DFT results

BaCd2O3 (space group Pmmn) / DFT-HSE06 / computed band gap 1.73 eV
Cu$_3$Au$_2$ (space group P4/m, No. 83) / DFT-r2SCAN / magnetic moment 0.00 μB per atom
Na2Sn2Se3 (space group I213), (321) surface / r²SCAN+rVV10 / surface energy 0.43 J/m²
delafossite copper gallium oxide (space group R$\bar{3}$m, No. 166) / DFT-r2SCAN / density 6.30 g/cm³ / energy above competing phases -12 meV/atom / cohesive energy 4.61 eV/atom; vs experiment: density 6.034 g/cm³ (X-ray)
Ni$_2$ZrIn (space group P6$_3$/mmc, No. 194) / DFT-r2SCAN / formation energy -0.43 eV per atom
BaYFe$_2$O$_5$ (space group Pmma, No. 51) / DFT-HSE06 / volume 12.9 Å³ per atom; vs experiment: volume 12.97 Å³/atom (diffraction)
Pd$_2$BiPo (space group P$\bar{6}$m2, No. 187) / r²SCAN+rVV10 / density 11.51 g/cm³ / energy above competing phases -12 meV/atom / cohesive energy 3.78 eV/atom / states at Fermi level 0.45 per eV per atom
Bi$_2$In$_2$Se$_5$ (space group P$\bar{3}$m1, No. 164) / r²SCAN+rVV10 / volume 27.1 Å³ per atom